Calculated properties

Crystal	Space group	System	Functional	Remark	Result	expt.
PtPdF8	C2	uniaxial strain ∥ [100]: -1%	PBE	-	lattice constant a 9.395 Å; lattice constant b 6.052 Å; lattice constant c 6.699 Å; density 5.529 g/cm³; mean distance to the nearest neighbour 1.928 Å; shortest distance from Pt to its first shell of neighbours 1.891 Å	-
Cs2AgCrCl6	P-3m1	-2% uniaxial strain along [11-20]	PBE	-	lattice constant a 7.379 Å; lattice constant c 6.648 Å; density 3.428 g/cm³; mean distance to the nearest neighbour 2.668 Å; shortest distance from Cl to its first shell of neighbours 2.382 Å; longest distance from Cl to its first shell of neighbours 2.386 Å	-
Zn3S2Se	P3m1	-4.5% biaxial strain in the (0001) plane	PBEsol	-	lattice constant a 3.675 Å; lattice constant c 19.48 Å; density 4.944 g/cm³; mean distance to the nearest neighbour 2.299 Å; shortest distance from S to its first shell of neighbours 2.285 Å; longest distance from S to its first shell of neighbours 2.302 Å	-
MgGeN2	R-3m	+2% biaxial strain in the (0001) plane	PBEsol	-	lattice constant a 3.024 Å; lattice constant c 14.85 Å; density 5.295 g/cm³; mean distance to the nearest neighbour 2.104 Å; shortest distance from N to its first shell of neighbours 2.065 Å; longest distance from N to its first shell of neighbours 2.220 Å	unstrained MgGeN2 (Pna21): density 4.41 g/cm³ (X-ray density, X-ray powder diffraction)
AgPb3	P63/mmc	-	PBEsol	-	lattice constant a 6.755 Å; lattice constant c 5.381 Å; density 11.39 g/cm³; mean distance to the nearest neighbour 3.279 Å	-
ordered Ge0.5Si0.5O2	P-6m2	-	r2SCAN	-	lattice constant a 5.420 Å; lattice constant c 8.846 Å; density 2.431 g/cm³; mean distance to the nearest neighbour 1.631 Å	-
CaHoPd2	Fm-3m	-	PBEsol	not the ground state	lattice constant a 6.922 Å; density 8.369 g/cm³; mean distance to the nearest neighbour 2.997 Å; shortest distance from Ho to its first shell of neighbours 2.997 Å; longest distance from Ho to its first shell of neighbours 2.997 Å	-
Ti4Al2CN	P-3m1	-	PBEsol	-	lattice constant a 3.005 Å; lattice constant c 13.56 Å; density 4.251 g/cm³; mean distance to the nearest neighbour 2.264 Å	Ti2AlC0.5N0.5 (alloy, hexagonal, P63/mmc): density 4.2 g/cm³ (polycrystal, experimental density)
Heusler TaRu2Al	Fm-3m	at 10 GPa	PBE	-	lattice constant a 6.105 Å; density 11.97 g/cm³; mean distance to the nearest neighbour 2.644 Å; shortest distance from Ta to its first shell of neighbours 2.644 Å; longest distance from Ta to its first shell of neighbours 2.644 Å; change in volume -3.722 %	TaRu2Al (Fm-3m) at ambient pressure: a = 6.13 Å (powder X-ray diffraction)
NbAg	P4/mmm	-	PBEsol	-	lattice constant a 2.743 Å; lattice constant c 4.469 Å; density 9.917 g/cm³; mean distance to the nearest neighbour 2.743 Å; shortest distance from Ag to its first shell of neighbours 2.743 Å; longest distance from Ag to its first shell of neighbours 2.959 Å	-
HfTaN2	P-6m2	-	PBE	-	lattice constant a 3.043 Å; lattice constant c 5.571 Å; density 14.40 g/cm³; mean distance to the nearest neighbour 2.228 Å	-
Ti6GaBSb	P-6	under 16 GPa	PBE	-	lattice constant a 6.787 Å; lattice constant c 3.282 Å; density 6.208 g/cm³; mean distance to the nearest neighbour 2.474 Å; shortest distance from Sb to its first shell of neighbours 2.703 Å; longest distance from Sb to its first shell of neighbours 2.713 Å	-
EuTe (europium monotelluride)	Fm-3m	uniaxial strain ∥ [111]: +2%	PBEsol	-	lattice constant a 6.389 Å; density 7.125 g/cm³; mean distance to the nearest neighbour 3.194 Å; shortest distance from Eu to its first shell of neighbours 3.194 Å; longest distance from Eu to its first shell of neighbours 3.194 Å; mean transverse strain -0.646 %	unstrained EuTe (Fm-3m): a = 6.597 Å, density 6.48 g/cm³
ordered Sn0.5Ge0.5	R-3m	-	LDA	-	lattice constant a 4.266 Å; lattice constant c 21.25 Å; density 5.692 g/cm³; mean distance to the nearest neighbour 2.588 Å	-
SnGe2	C2/m	+2% (001) biaxial strain	PBEsol	-	lattice constant a 14.22 Å; lattice constant b 4.303 Å; lattice constant c 5.912 Å; density 5.367 g/cm³; mean distance to the nearest neighbour 2.542 Å; shortest distance from Sn to its first shell of neighbours 2.647 Å	-
BaLaAg10	Pmmm	-	PBEsol	-	lattice constant a 4.683 Å; lattice constant b 6.949 Å; lattice constant c 8.013 Å; density 8.629 g/cm³; mean distance to the nearest neighbour 2.842 Å	-